formula, symmetry, case, functional, remark, top optical phonon [cm⁻¹], expt.
CdHg4SeTe4, R3m, +4.5% biaxial strain in the (11-20) plane, DFT-r2SCAN, without LO-TO splitting, 159, -
cubic GaZr3, "Pm-3n, No. 223", -, DFT-PBEsol, without LO-TO splitting, 247, -
tetragonal CdAs2 (cadmium diarsenide), "I4122, No. 98", "under biaxial strain of -4.5% in the (110) plane, other dimensions fixed", DFT-r2SCAN, without LO-TO splitting, 273, -
wurtzite zinc monoselenide, -, -4.5% (10-10) biaxial strain, DFT-r2SCAN, without LO-TO splitting, 243, "unstrained ZnSe (zincblende, F-43m): highest zone-centre phonon = 207 cm⁻¹ (Raman scattering)"
cubic ordered FrBa0.5Sr0.5F3, "Fm-3m, No. 225", -2% (111) biaxial strain, DFT-r2SCAN, doubtful: the cell may not be fully relaxed; without LO-TO splitting, 439, -
CaPd2Zn2, I4/mmm, -, PET-OMat-S (machine-learned potential), without LO-TO splitting, 183, -
rhombohedral AuCs4P2Rb, "R-3m, No. 166", -, DFT-PBEsol, without LO-TO splitting, 295, -
In2Ga2As3Sb, P3m1, at 2 GPa, GFN1-xTB (tight binding), without LO-TO splitting, 263, -